Simulation summary

Crystal  Symmetry  System  experimental value  Method  Result
AlN  F-43m, #216  temperature: 300  AlN (P63mc): thermal conductivity = 285 W/(m K) (295 K)  Boltzmann equation in r2SCAN  average κ_L (r2SCAN, 300 K) 313 W/m-K; lattice contribution to the thermal conductivity along the least conducting axis at 300 K, calculated by solving the BTE with the r²SCAN functional 313.13 W/m-K; ratio of κ_L in the most conductive direction to that in the least conductive at 300 K (Boltzmann transport, r²SCAN) 1.00; ⟨Γ/ω⟩ (phonon BTE, r2SCAN, 300 K) 0.2 %; wave-like tunneling fraction of the lattice thermal conductivity at 300 K from the Boltzmann transport equation with r2SCAN 1 %
LiP4Zr3  Pm-3m, #221  -  -  DFT (r2SCAN)  atomic volume 18.4 A^3/atom
ZrGa2  Fd-3m  -  -  DFT (r2SCAN)  ΔH_f -0.55 eV per atom
ErGaMg  P-62m, #189  -  -  DFT (r2SCAN)  D_calc 6.65 g cm⁻³; decomposition energy (negative if stable) -46 meV atom⁻¹; N(E_F) 0.11 per eV per atom
BeUO4  I41/amd  -  -  DFT (r2SCAN)  atomic volume 10.9 A^3/atom
AlGeTe  R-3m  -  -  r2SCAN+rVV10  magnetic moment per atom 0.00 μ_B/atom
Ba3ClI5  Amm2, #38  -  -  hybrid DFT (HSE06)  computed direct band gap 3.95 eV
Al2CaPt2  P4/nmm, #129  -  -  r2SCAN+rVV10  flat-surface solar absorptance 31 %; ratio of the two largest principal plasma energies (smaller/larger) 1; ⟨σ_abs⟩/V over the 400–700 nm band for a small sphere in H₂O 28.0 μm² per μm³